Compound  Symmetry  Case  Functional  Remark  Result  measured
InAlAsSb  Ima2  Ima2 order  DFT-PBEsol  -  density 4.923 g/cm³; mean distance to the nearest neighbour 2.581 Å; lattice constant a 8.638 Å; lattice constant b 8.645 Å; lattice constant c 12.23 Å  -
SrZrO$_3$  #160  -  DFT-PBE  -  calculated smallest direct gap 3.834 eV  -
Ti$_2$Ta$_2$NbVC$_6$  #38  -  DFT-r2SCAN  -  longest distance from Ta to its first shell of neighbours 2.237 Å  -
ordered TiSi$_{0.75}$Ge$_{0.25}$  #10  +2.4% biaxial strain in the (001) plane, other dimensions held  revPBE  -  density of states within about 0.2 eV of the Fermi level 0.607 states/eV per atom; energy relative to the unstrained cell 13.05 meV/atom; mean in-plane stress, positive in tension 5.227 GPa  -
KLi2AuO2  I4mm  -  MACE-MPA-0 (machine-learned potential)  -  volume 14.8 Å³ per atom  -
In$_2$GaAl$_3$N$_6$  #8  +0.8% uniaxial strain along [010]  MACE-MPA-0 (machine-learned potential)  -  volume 12.5 Å³ per atom  -
MnFePt$_3$Ni$_3$  #99  -  DFT-PBE  -  density of states within about 0.2 eV of the Fermi level 0.716 states/eV per atom; spin polarisation near the Fermi level -36.14 %; largest spin moment on one atom 3.430 μB  -
HfMo$_2$VO$_8$  #115  -  optB88-vdW  -  magnetic moment 0.14 μB per atom  -
LaGaO$_3$  #194  at 3 GPa  DFT-PBEsol  -  volume 13.7 Å³ per atom  LaGaO3 (Pnma) at ambient pressure: volume = 11.74 Å³/atom (diffraction)
AlSb  F-43m  -  PET-OMat-S (machine-learned potential)  -  bulk modulus 49 GPa  bulk modulus = 58.2 GPa (zincblende)
Mo$_5$Ag  #10  -1% uniaxial strain along [001]  MACE-MPA-0 (machine-learned potential)  -  volume 16.0 Å³ per atom  -
CdZn5S5Se  P3m1  -  WC  -  calculated smallest direct gap 1.048 eV  -
Sb$_5$AlAs$_6$  #115  at 6 GPa  DFT-r2SCAN  -  volume 26.2 Å³ per atom  -
cubic perovskite AgNbO$_3$  -  -  PBE+SOC  -  electron effective mass 0.39 electron masses  -
NiZn$_5$O$_6$  #156  -2% biaxial strain in the (0001) plane  DFT-PBEsol  -  volume 11.5 Å³ per atom  -
Sb$_2$O$_3$  #132  -  DFT-PBEsol  -  formation energy -1.13 eV per atom  Sb4O6 (senarmontite, cubic, Fd-3m): formation enthalpy = -336.8 kcal/mol (298 K)
K2CdZnSb2  P-6m2  -  DFT-r2SCAN  -  elastic constant C33 25.68 GPa; elastic constant C44 11.73 GPa; Poisson's ratio (Hill average) 0.219; longitudinal speed of sound in a polycrystal 3.451 km/s; transverse speed of sound in a polycrystal 2.069 km/s; elastic Debye temperature 212.2 K  -
ordered Ge$_{0.5}$Si$_{2.5}$N$_4$  #6  -2.25% biaxial strain in the (100) plane, other dimensions held  DFT-PBE  -  calculated smallest direct gap 4.614 eV  -
Al$_6$P$_2$NAs$_3$  #157  -  DFT-PBE  without LO-TO splitting  highest zone-center phonon 573 cm⁻¹  -
TiSi$_2$O$_6$  #5  -1.5% biaxial strain in the (001) plane  PET-MAD-S 1.6 (machine-learned potential)  -  energy relative to the unstrained cell 1.119 meV/atom; mean in-plane stress, positive in tension -0.859 GPa  -
MnCoAsBr  P3m1  at 4 GPa  AM05  -  magnetic moment 0.64 μB per atom  -
ordered Ba$_{0.875}$Ca$_{0.125}$HfO$_3$  #221  -  DFT (LDA)  doubtful  hole mass (harmonic mean over directions) 1.216 m_e  -
ZnSiCl6  P3  -  DFT-PBE  -  energy relative to the R-3 order -7.773 meV/atom  -
rock salt CrN  #225  -  DFT-PBEsol  not the ground state  magnetic moment 1.17 μB per atom  -